SrP3 [C2/m] by DFT-r2SCAN -> ratio of bulk to shear moduli (K/G) 2.00, vl 5.03 km/s, speed of sound (transverse waves) 2.76 km/s, mean acoustic wave velocity 3.08 km/s, characteristic Debye temperature Θ 325 K, minimum lattice thermal conductivity 0.74 W/(m·K)
ZrTaMn [Imma] by DFT-r2SCAN -> Fermi-level DOS including spin-orbit effects 0.61 per eV per atom, cohesive energy Ec including the spin-orbit interaction 5.50 eV atom⁻¹
Am2Nb2O7 [Cmc21] by DFT-r2SCAN -> average Bader charge of Am 1.84 e, average Bader charge of Nb 2.71 e, average Bader charge of O -1.30 e
NbO2F [Imma] by DFT-HSE06 -> calculated direct band gap 3.52 eV, calculated band gap including spin-orbit coupling 3.45 eV; vs lab value: NbO2F (alloy, Pm-3m): band gap 3.29 eV (UV-vis diffuse reflectance), band gap 3.2 eV
CaAu3In3 [Pmmn] by DFT-r2SCAN -> hyperbolic bandwidth 0.00 eV, ⟨ε2^inter⟩ (800–2500 nm) 51
Zr2RuIn [P2/m] by DFT-r2SCAN -> average atomic basin volume of zirconium from Bader analysis 15.6 Å^3, average atomic basin volume of ruthenium from Bader analysis 22.1 Å^3, average atomic basin volume of indium from Bader analysis 26.5 Å^3
Sc2Co2Sn [Cmmm] by DFT-r2SCAN -> absolute local spin moment on Sc including SOC 0.20 Bohr magnetons, absolute local spin moment on Co including SOC 1.33 Bohr magnetons, net μ_spin (SOC) 1.78 μB per formula unit
MnCoSb2 [Pmma] by DFT-r2SCAN -> absolute local spin moment on Mn including SOC 3.65 Bohr magnetons, absolute local spin moment on Co including SOC 1.03 Bohr magnetons
Zr2ZnSb [P21/m] by DFT-r2SCAN -> electric field gradient Vzz at Zn -3.68 ×10²¹ V/m², electric field gradient asymmetry η at the zinc nucleus 0.07, Zn quadrupolar coupling constant CQ (absolute value) 10.9 MHz, frequency of the uppermost Zn NQR line 3.26 MHz, electric field gradient Vzz at Sb -5.21 ×10²¹ V/m², electric field gradient asymmetry η at the antimony nucleus 0.39
Li2WO3(TeO3) [P21/c] by DFT-r2SCAN -> effective electron mass at 3° to the a direction 1.5 m_e, electron effective mass me* at 3° from the (001) normal 9.4 m_e, electron m* (∥ b) 24 m_e
YbPuO4 [R-3m] by r2SCAN+U -> magnetic moment per atom 0.3 μB/atom
Nd3Si2O8Cl [Pnma] by r2SCAN shifted to the HSE06 gap -> refractive index along the a axis at 589 nm 1.82, refractive index at 589 nm for light polarized along b 1.83, real part of the refractive index for E ∥ c at 589 nm 1.84
HfNbSb [Pnma] by DFT-r2SCAN -> interband contribution to ε2 at 0.5 eV 64, interband contribution to ε2 at 0.75 eV 39, interband contribution to ε2 at 1 eV 30, interband contribution to ε2 at 1.25 eV 25, interband contribution to ε2 at 1.5 eV 24, interband contribution to ε2 at 2 eV 22
BaSr2Zn [I4/mmm] by DFT-r2SCAN -> dNN(Sr–Zn) 3.43 Å, dNN(Ba–Zn) 3.48 Å, distance between nearest strontium atoms 4.08 Å
Ni3AuO [Pm-3m] by DFT-r2SCAN -> d ln M/d ln V 3.84, bulk modulus 147 GPa
MgGeF6 [R-3] by DFT-r2SCAN -> Ge quadrupolar coupling constant CQ (absolute value) 1.44 MHz, frequency of the uppermost Ge NQR line 0.241 MHz, electric field gradient Vzz at F 15.2 ×10²¹ V/m², electric field gradient asymmetry η at the fluorine nucleus 0.11
DyRhIn5 [P4/mmm] by DFT-r2SCAN -> interband contribution to ε2 at 3 eV 13, interband contribution to ε2 at 5 eV 6.7
TaNbSe4 [P-6m2] by r2SCAN+rVV10 -> single-crystal elastic constant C11 163 GPa, single-crystal elastic constant C12 51.6 GPa, single-crystal elastic constant C13 9.6 GPa, single-crystal elastic constant C33 41.9 GPa, single-crystal elastic constant C44 12.5 GPa
FeRh4In3 [P4/mmm] by DFT-r2SCAN (remark: metallic, and in good metals electrons carry most of the heat) -> ratio of bulk to shear moduli (K/G) 2.54, vl 5.06 km/s, speed of sound (transverse waves) 2.57 km/s, mean acoustic wave velocity 2.88 km/s, characteristic Debye temperature Θ 343 K, minimum lattice thermal conductivity 0.91 W/(m·K)
MgNi2Pd8 [P-1] by DFT-r2SCAN -> local magnetic moment on Ni 1.16 Bohr magnetons
HfTa3Co2 [Fmm2] by DFT-r2SCAN -> N(EF) 0.83 per eV per atom
Y4CuAl3 [P4/mmm] by DFT-r2SCAN -> electric field gradient Vzz at Cu -0.35 ×10²¹ V/m², electric field gradient asymmetry η at the copper nucleus 0.00, Cu quadrupolar coupling constant CQ (absolute value) 1.86 MHz, frequency of the uppermost Cu NQR line 0.929 MHz
CaLaAsTe [R3m] by DFT-HSE06 -> calculated energy band gap 1.3 eV
C12H14Br2CuN2 [P21/c] by r2SCAN+rVV10 -> dNN(H–C) 1.08 Å, dNN(N–C) 1.34 Å, distance between nearest carbon atoms 1.38 Å, dNN(N–Cu) 1.99 Å, dNN(Cu–Br) 2.45 Å
Pd5Ga2Ge [Pbam] by DFT-r2SCAN -> 4s-projected electron count per Ge site in the occupied bands 1.4, centroid of the occupied Ge 4s PDOS (EF = 0) -9.79 eV, 4p-projected electron count per Ge site in the occupied bands 2.7, centroid of the occupied Ge 4p PDOS (EF = 0) -4.49 eV
Cs2PdH4 [P42/mnm] by r2SCAN+rVV10 -> single-crystal elastic constant C11 24.2 GPa, single-crystal elastic constant C12 10.7 GPa, single-crystal elastic constant C13 9.8 GPa, single-crystal elastic constant C33 17.6 GPa, single-crystal elastic constant C44 3.8 GPa, single-crystal elastic constant C66 5.6 GPa
Cs2CuF8 [C2/m] by DFT-r2SCAN -> Cu quadrupolar coupling constant CQ (absolute value) 79.5 MHz, frequency of the uppermost Cu NQR line 39.7 MHz
SrMgZn17 [R3m] by DFT-r2SCAN -> maximum ρλ over the transport axes 16.0 ×10⁻¹⁶ Ω m²
Sr2Zn6Ge3 [P-62m] by DFT-r2SCAN -> interband contribution to ε2 at 3 eV 23, interband contribution to ε2 at 5 eV 6.6
Ba2USe2S2 [I4/mmm] by DFT-HSE06 -> calculated energy band gap 1.2 eV
Sr2GeSbAs [P21/m] by r2SCAN+rVV10 -> volume 31 A^3/atom
LaYPSe [R3m] by r2SCAN+rVV10 -> electric field gradient Vzz at P 0.41 ×10²¹ V/m², electric field gradient asymmetry η at the phosphorus nucleus 0.00, electric field gradient Vzz at Se -0.61 ×10²¹ V/m², electric field gradient asymmetry η at the selenium nucleus 0.00